First-principles data

When monoclinic O6S2Ti3Zr (space group C2/m) is calculated with MACE-MPA-0+D3(BJ) (machine-learned potential), the ω_max(Γ) of the simulation cell is 724.2 cm^-1.

We ran vdW-DF-cx on a 2D slab of monoclinic S4SnTi (space group P2/m) (1 layer) and found that its electron work function is 6.24 eV.

In experiments on unstrained O2Si (P42/mnm), a = 4.179, c = 2.665 Å (powder). We ran DFT (PBE) on stishovite (O2Si) (space group P42/mnm) (under -3.6% of biaxial strain in the (001) plane) and found that its cell parameter a is 4.081 Å and its lattice parameter c is 2.750 Å.

When the neutral V_Si defect in orthorhombic GeO4Si (space group Cmmm) (24-atom cell, from the pure elements) is calculated with DFT (PBEsol), the E_form is 14.22 eV.

We ran PET-OMat-S (machine-learned potential) on tetragonal CHf5P4 (space group I4/m) and found that its average volume per atom is 16.9 Å3/atom.

We ran r2SCAN meta-GGA on a (10-10)-cut slab of CrSb2Ti (about 14 Å thick, with P for the outermost Sb) (remark: doubtful) and found that its electron work function is 4.66 eV.

When Sn substituting for Ge in a sheet of MgGeBr6 (1 in 4) is calculated with DFT (PBE), the VBM depth below vacuum is 7.18 eV.

We ran DFT (PBE) on the (010) surface plane of monoclinic As4Ba3Cd2 (space group C2/m) (7.0 Å film) and found that its E_surf is 0.62 J/m².

When B1 AlP is calculated with DFT (PBEsol), the DOS near EF (about ±0.4 eV) is 0.315 states/eV per atom.

When the As_S defect (site 4 of 4) in triclinic S2SeSn2Te (space group P1) (1 in 8) is calculated with rVV10, the DOS near EF (about ±0.4 eV) is 0.362 states/eV per atom.

When a 2D slab of monoclinic SSeSn (space group P21/m) (2 layers) is calculated with HSE06@PBE, the electron affinity (EA) is 5.02 eV.

When the Pb_In defect in bcc In (1 in 32) is calculated with SevenNet-0 (machine-learned potential), the energy of substitution is -0.02 eV.

We ran DFT (PBE) on the (11-20) surface of Ir2GaPb (space group P-6m2) (3.9 Å film) and found that its electron work function is 4.29 eV.

When a 2D slab of germanane (GeH) (space group P-3m1) (1 layer) is calculated with rev-vdW-DF2, the me* is 0.05 m0.

In experiments on bulk BiCuOSe (ZrSiCuAs type, P4/nmm), the band gap is 0.82 eV. We ran HSE06 hybrid DFT on the (100) surface plane of tetragonal BiCuOSe (space group P4/nmm) (9.7 Å film) and found that its calculated Eg is 0.71 eV.

Experiment gives O2Ti (phase not stated) an electron affinity of 4 eV. When the (010) surface plane of brookite O2Ti (space group Pbca) (13.8 Å film) is calculated with DFT-LDA, the electron affinity (EA) is 5.88 eV.

As measured, bulk NTi (rock-salt (B1), Fm-3m) has a band gap of 0 eV (a metal, no gap). We ran vdW-DF-C09 on the (001) surface plane of delta-NTi (10.5 Å film) and found that its calculated Eg is 0.00 eV.

We ran DFT-LDA on tetragonal AlIn3 (space group I4/mmm) (remark: doubtful: the cell and its end members may not have kept one structure) and found that its alloy formation energy referenced to the I4/mmm phases of indium and aluminum is 102.1 meV atom⁻¹.

When rhombohedral Ag3BiSe3 (space group R3c) is calculated with PET-OMAD-S+D3(BJ) (machine-learned potential), the heat of formation is -0.08 eV/atom.

We ran r2SCAN meta-GGA on the (10-10) surface plane of trigonal Al3As3In3P2Sb (space group P31m) (6.2 Å film) and found that its VBM depth below vacuum is 5.51 eV.

We ran DFT (PBE) on the (110) surface of AgCdSb (space group F-43m) (6.9 Å film) (remark: doubtful: it includes the strain energy of another functional's geometry) and found that its E_surf is 0.47 J/m².

We ran DFT (PBEsol) on a (10-10)-cut slab of AlSc2 (about 13 Å thick, with Mg for the outermost Sc) and found that its avg. NN distance rNN is 2.854 Å, its vertical distance between the top and bottom atoms is 11.55 Å and its shortest interatomic distance between a substituted site and the remainder of the film is 2.924 Å.

When a neutral Sb-on-S antisite in Sb2SSeTe (space group R3m) (35-atom cell, from the pure elements) is calculated with DFT-LDA (remark: doubtful: it includes the strain energy of another functional's geometry), the E_form is 0.74 eV.

When the (11-20) surface plane of silver subfluoride (Ag2F) (space group P-3m1) (7.6 Å film) is calculated with r2SCAN+SOC, the electron work function is 4.33 eV.

When monoclinic GeSi3Ti2 (space group C2) is calculated with DFT (PBEsol), the DOS near EF (about ±0.4 eV) is 0.367 states/eV per atom.

We ran DFT (PBEsol) on monoclinic O4TiW (space group P21/c) and found that its DOS near EF (about ±0.4 eV) is 0.529 states/eV per atom.

We ran r2SCAN meta-GGA on the (11-20) surface plane of trigonal AsB3PSb (space group P3m1) (6.8 Å film) and found that its VBM depth below vacuum is 5.25 eV.

We ran DFT-LDA on the Bi_Se defect in trigonal S2Se2TiZr (space group P-3m1) (1 in 8) and found that its DOS near EF (about ±0.4 eV) is 0.413 states/eV per atom.

When Li6VBr2Cl6 (space group Fm-3m) is calculated with PET-OMat-S (machine-learned potential), the Li6VCl8–Li6VBr8 mixing energy (Fm-3m endmembers as reference) is 11.41 meV atom⁻¹, the isotropic Poisson ratio (VRH) is 0.246, the speed of sound (longitudinal, polycrystalline) is 4.056 km s⁻¹, the speed of sound (shear waves, polycrystal) is 2.352 km s⁻¹ and the Debye characteristic temperature from elastic data is 288.4 K.

We ran r2SCAN+SOC on monoclinic Br5Cl3Nb2 (space group Cm) (remark: doubtful: it includes the strain energy of another functional's geometry) and found that its heat of formation is -1.33 eV/atom.

When a sheet of HfMo2S6 is calculated with AM05, the DOS near EF (about ±0.4 eV) is 0.461 states/eV per atom and the ω_max(Γ) of the simulation cell is 396.4 cm^-1.

When Zn substituting for B (site 3 of 3) in AlBN2 (space group Cm) (11.1% Zn) is calculated with mBJ, the calculated widest band gap in the vicinity of the Fermi level is 3.621 eV and the calculated energy gap between occupied and unoccupied states is 0.390 eV.